How well do first-principles methods describe KLu(C2O4)2·4H2O (I41/a)?

Volume: calculated: r²SCAN+rVV10 10.56 Å³/atom | lab: 11.01 Å³/atom (293 K, diffraction)